## LaAs in P6_3/mmc, started as NiAs type
DFT (LDA) results
remark: doubtful: it includes the strain energy of another functional's geometry
energy relative to the rock-salt phase: 222.7 meV per atom

## fcc Au, +1.5% biaxial strain in the (001) plane
EAM (force field) results
cell volume per atom: 16.9 A^3/atom
experimental value: unstrained Au (Fm-3m): volume = 16.88 Å³/atom (293 K, diffraction)